Relaxed structures from a DFT study of Ta on Cd's site in CdTe (F-43m)

They can include metastable forms and reference structures, such as a clean host or a free molecule. Learned potentials proposed many of the starting structures, and made any amorphous part.

A periodic cell (Cd26TaTe27, charge +1, net moment 2 μB), relaxed in DD-RSH-CAM:
54
Lattice="9.7754 0 -9.7754 0 9.7754 -9.7754 9.7754 9.7754 0" pbc="T T T"
Te 11.333 11.334 -17.995
Te 17.964 17.962 -17.966
Te 14.66 14.654 -17.921
Te 11.402 8.153 -14.655
Te 8.152 11.399 -14.656
Te 14.665 11.413 -14.662
Te 11.407 14.653 -14.667
Te 17.921 14.655 -14.659
Te 14.662 17.923 -14.664
Cd 6.521 6.529 -13.028
Cd 9.775 9.784 -13.017
Cd 13.026 13.033 -13.02
Te 11.4 4.899 -11.4
Te 8.142 8.145 -11.407
Te 14.655 8.15 -11.403
Te 4.896 11.4 -11.398
Te 11.403 11.4 -11.401
Te 8.151 14.653 -11.401
Te 14.665 14.656 -11.402
Te 11.362 17.963 -11.36
Te 17.989 11.339 -11.335
Cd 9.775 6.545 -9.774
Cd 6.53 9.783 -9.774
Cd 13.021 9.781 -9.772
Cd 9.777 13.029 -9.772
Ta 9.771 19.507 -9.78
Cd 6.51 3.277 -9.742
Cd 3.279 6.509 -9.74
Te 8.15 4.898 -8.15
Te 14.655 11.399 -8.152
Te 11.406 8.143 -8.143
Te 4.895 8.153 -8.145
Te 8.15 11.399 -8.147
Te 11.399 14.655 -8.148
Cd 6.503 0.041 -6.501
Cd 3.261 3.268 -6.513
Cd 9.744 3.276 -6.51
Cd 0.031 6.509 -6.494
Cd 6.513 6.521 -6.51
Cd 13.031 6.528 -6.521
Cd 3.27 9.763 -6.503
Cd 9.778 9.78 -6.526
Cd 6.53 13.034 -6.526
Te 4.886 4.882 -4.888
Te 8.149 8.148 -4.893
Te 11.398 11.398 -4.894
Cd 3.275 0.041 -3.271
Cd 0.034 3.277 -3.264
Cd 6.516 3.269 -3.26
Cd 3.264 6.521 -3.263
Cd 9.749 6.504 -3.277
Cd 6.507 9.759 -3.269
Cd 3.265 3.277 -0.031
Cd 6.498 6.507 -0.03

A periodic cell (Cd26TaTe27, net moment 3 μB), relaxed in DD-RSH-CAM:
54
Lattice="9.7754 0 -9.7754 0 9.7754 -9.7754 9.7754 9.7754 0" pbc="T T T"
Te 18.001 17.985 -18.022
Te 11.445 11.36 -17.874
Te 14.666 14.666 -17.924
Cd 9.762 6.548 -16.311
Cd 9.772 13.038 -16.279
Cd 16.324 19.532 -16.324
Te 11.396 8.131 -14.652
Te 8.14 11.391 -14.668
Te 14.661 11.422 -14.665
Te 11.405 14.665 -14.662
Te 17.929 14.666 -14.663
Te 14.664 17.939 -14.662
Cd 6.513 6.526 -13.035
Cd 13.027 6.508 -13.024
Cd 9.778 9.787 -13.029
Cd 13.032 13.047 -13.024
Cd 19.539 13.019 -13.028
Cd 13.003 19.531 -13.004
Te 11.392 4.865 -11.397
Te 8.144 8.144 -11.405
Te 14.652 8.132 -11.403
Te 17.91 11.306 -11.42
Te 4.879 11.392 -11.408
Te 11.404 11.405 -11.4
Te 8.143 14.659 -11.409
Te 14.661 14.667 -11.393
Te 11.303 17.984 -11.329
Cd 9.776 6.527 -9.773
Cd 16.305 6.536 -9.771
Cd 6.518 9.786 -9.773
Cd 13.037 9.784 -9.774
Cd 3.267 13.035 -9.773
Cd 16.3 13.016 -9.791
Cd 9.777 13.051 -9.773
Cd 13.009 16.324 -9.786
Ta 9.806 0.12 -9.747
Te 8.15 4.864 -8.16
Te 4.894 8.132 -8.154
Te 11.406 8.143 -8.145
Te 8.149 11.403 -8.148
Te 14.67 11.396 -8.144
Te 11.405 14.666 -8.143
Cd 3.259 3.262 -6.518
Cd 6.522 6.508 -6.526
Cd 13.041 6.529 -6.512
Cd 3.302 9.734 -6.469
Cd 9.776 9.784 -6.513
Cd 6.526 13.045 -6.52
Te 4.886 4.88 -4.888
Te 8.147 8.13 -4.901
Te 11.408 11.396 -4.882
Cd 6.516 3.26 -3.257
Cd 6.478 9.743 -3.3
Cd 9.779 6.534 -3.25

A periodic cell (Cd26TaTe27, charge -1, net moment 4 μB), relaxed in DD-RSH-CAM:
54
Lattice="9.7754 0 -9.7754 0 9.7754 -9.7754 9.7754 9.7754 0" pbc="T T T"
Cd 13.022 13.021 -19.519
Cd 16.336 16.318 -19.513
Te 18.051 17.996 -18.049
Te 11.443 11.369 -17.876
Te 14.666 14.669 -17.923
Cd 16.357 19.503 -16.355
Cd 9.799 13.023 -16.3
Cd 16.294 13.053 -16.287
Cd 13.047 16.302 -16.281
Cd 19.512 16.321 -16.33
Te 11.396 8.119 -14.664
Te 8.142 11.389 -14.676
Te 14.667 11.427 -14.659
Te 11.407 14.666 -14.663
Te 17.924 14.67 -14.66
Te 14.664 17.958 -14.662
Cd 13.017 6.509 -13.017
Cd 9.784 9.778 -13.043
Cd 6.515 13.023 -13.032
Cd 19.522 13.016 -13.023
Cd 13.039 13.052 -13.03
Cd 9.815 16.315 -12.995
Cd 16.282 16.301 -13.039
Cd 12.971 19.505 -12.97
Te 11.394 4.853 -11.398
Te 8.147 8.143 -11.401
Te 14.663 8.115 -11.397
Te 4.871 11.39 -11.404
Te 11.405 11.401 -11.402
Te 17.885 11.359 -11.45
Te 8.14 14.656 -11.411
Te 14.661 14.672 -11.397
Te 11.274 17.997 -11.28
Ta 9.777 0.22 -9.774
Cd 9.776 6.507 -9.774
Cd 6.507 9.78 -9.764
Cd 13.046 9.776 -9.78
Cd 16.306 13.011 -9.813
Cd 9.78 13.059 -9.771
Cd 12.989 16.325 -9.81
Te 8.148 4.851 -8.16
Te 4.883 8.122 -8.152
Te 11.402 8.14 -8.147
Te 8.148 11.403 -8.145
Te 14.678 11.389 -8.146
Te 11.413 14.659 -8.135
Cd 6.531 6.508 -6.536
Cd 3.287 9.763 -6.482
Cd 9.77 9.776 -6.503
Cd 13.04 13.024 -6.515
Te 4.888 4.88 -4.887
Te 8.153 8.113 -4.89
Te 11.407 11.39 -4.876
Cd 6.49 9.75 -3.288

A periodic cell (Cd26TaTe27, charge -3), relaxed in DD-RSH-CAM:
54
Lattice="9.7754 0 -9.7754 0 9.7754 -9.7754 9.7754 9.7754 0" pbc="T T T"
Cd 16.371 16.339 -19.484
Te 18.153 18.073 -18.159
Te 11.414 11.407 -17.917
Te 14.686 14.693 -17.905
Cd 19.472 16.331 -16.382
Cd 16.408 19.389 -16.409
Cd 16.292 13.04 -16.286
Cd 13.081 16.331 -16.257
Cd 9.803 13.051 -16.248
Te 11.375 8.116 -14.686
Te 8.12 11.383 -14.7
Te 14.66 11.409 -14.67
Te 11.432 14.696 -14.651
Te 17.916 14.686 -14.676
Te 14.671 18.014 -14.663
Cd 9.772 9.797 -13.063
Cd 16.257 16.319 -13.075
Cd 13.036 6.548 -13.029
Cd 6.528 13.028 -13.043
Cd 13.051 13.051 -13.039
Cd 9.836 16.333 -12.971
Cd 12.931 19.423 -12.952
Te 11.416 4.859 -11.425
Te 8.15 8.134 -11.415
Te 14.685 8.131 -11.385
Te 4.864 11.392 -11.443
Te 11.408 11.4 -11.409
Te 17.965 11.355 -11.39
Te 8.139 14.661 -11.418
Te 14.66 14.691 -11.408
Te 11.188 18.078 -11.221
Cd 12.942 16.343 -9.87
Ta 9.815 0.21 -9.769
Cd 9.788 6.494 -9.786
Cd 6.499 9.795 -9.799
Cd 13.065 9.8 -9.766
Cd 3.308 13.046 -9.752
Cd 16.277 13.01 -9.832
Cd 9.781 13.067 -9.778
Te 8.145 4.856 -8.162
Te 4.872 8.12 -8.193
Te 11.413 8.136 -8.154
Te 8.15 11.395 -8.156
Te 14.706 11.387 -8.125
Te 11.423 14.663 -8.145
Cd 3.288 3.267 -6.534
Cd 6.538 6.544 -6.548
Cd 3.275 9.746 -6.508
Cd 9.8 9.797 -6.501
Te 4.903 4.905 -4.896
Te 8.176 8.129 -4.891
Te 11.447 11.405 -4.887
Cd 6.517 9.766 -3.278
Cd 9.748 13.017 -3.297

A periodic cell (Cd26TaTe27, charge -3, net moment 2 μB), relaxed in DD-RSH-CAM:
54
Lattice="9.7754 0 -9.7754 0 9.7754 -9.7754 9.7754 9.7754 0" pbc="T T T"
Te 18.211 18.078 -18.216
Te 14.678 14.702 -17.919
Te 11.51 11.426 -17.82
Cd 16.445 19.346 -16.444
Cd 9.782 13.036 -16.267
Cd 16.295 13.058 -16.296
Cd 13.087 16.343 -16.252
Te 11.374 8.105 -14.678
Te 8.121 11.373 -14.713
Te 14.676 11.429 -14.66
Te 11.424 14.701 -14.66
Te 17.92 14.7 -14.68
Te 14.674 18.03 -14.663
Cd 9.772 9.798 -13.069
Cd 16.257 16.334 -13.079
Cd 13.023 6.528 -13.021
Cd 13.045 13.061 -13.039
Cd 9.843 16.328 -12.95
Cd 12.889 19.364 -12.912
Te 17.862 11.4 -11.498
Te 11.4 4.86 -11.401
Te 14.677 8.11 -11.376
Te 8.148 8.151 -11.417
Te 4.848 11.376 -11.446
Te 11.414 11.399 -11.414
Te 8.131 14.633 -11.434
Te 14.662 14.698 -11.411
Te 11.127 18.08 -11.148
Cd 12.932 16.337 -9.86
Ta 9.804 0.419 -9.77
Cd 9.786 6.527 -9.783
Cd 6.492 9.799 -9.797
Cd 13.073 9.801 -9.768
Cd 3.291 13.028 -9.774
Cd 16.286 13.016 -9.802
Cd 9.779 13.059 -9.784
Cd 6.624 16.329 -9.713
Te 8.163 4.858 -8.173
Te 4.879 8.11 -8.195
Te 8.146 11.4 -8.152
Te 11.42 8.152 -8.147
Te 14.72 11.377 -8.124
Te 11.426 14.64 -8.141
Cd 6.541 6.528 -6.556
Cd 9.709 16.333 -6.626
Cd 3.289 3.235 -6.519
Cd 3.311 9.719 -6.473
Cd 9.795 9.8 -6.499
Te 4.897 4.902 -4.897
Te 8.185 8.109 -4.898
Te 11.442 11.388 -4.865
Cd 6.506 3.221 -3.284
Cd 6.491 9.717 -3.302
Cd 9.776 13.03 -3.292
